DFT results

Within r²SCAN, Na3Fe2(PO4)3 in C2/c is found to have a cell volume per atom of 11.9 Å^3/atom. When it is measured, the volume is 11.75 Å³/atom (diffraction).
Nd$_2$O$_2$(O$_2$) in #12 was studied in r²SCAN, where its cell volume per atom equals 14.4 Å^3/atom.
Within r²SCAN, CdClF in Pmn21 is found to have a cell volume per atom of 18.6 Å^3/atom.
Within r²SCAN, ordered Cs$_{0.5}$K$_{0.5}$SCN in #1 is found to have a cell volume per atom of 24.7 Å^3/atom.
Eu$_2$Rh$_3$Au in #166 was studied in r²SCAN, where its cell volume per atom equals 19.0 Å^3/atom.
Within r²SCAN, Ti3Ni in Pm-3n (no spin) is found to have a cell volume per atom of 14.9 Å^3/atom.
K$_4$(CO$_3$)(O$_2$) in #2 was studied in r²SCAN, where its cell volume per atom equals 18.4 Å^3/atom.
Within r²SCAN, V in #229 (spin-paired calculation) is found to have a cell volume per atom of 13.3 Å^3/atom. Experimentally, V (Im-3m) has a volume of 13.83 Å³/atom (diffraction).
Within r²SCAN, Ti2CSe in P63/mmc is found to have a cell volume per atom of 13.4 Å^3/atom.
LiSbS2 in Pna21 was studied in r²SCAN, where its cell volume per atom equals 21.0 Å^3/atom.
Li$_3$AgS$_2$ in #72 was studied in GGA-PBE, where its cell volume per atom equals 17.5 Å^3/atom.
CaYbS2 in P4/mmm was studied in r²SCAN, where its cell volume per atom equals 22.4 Å^3/atom.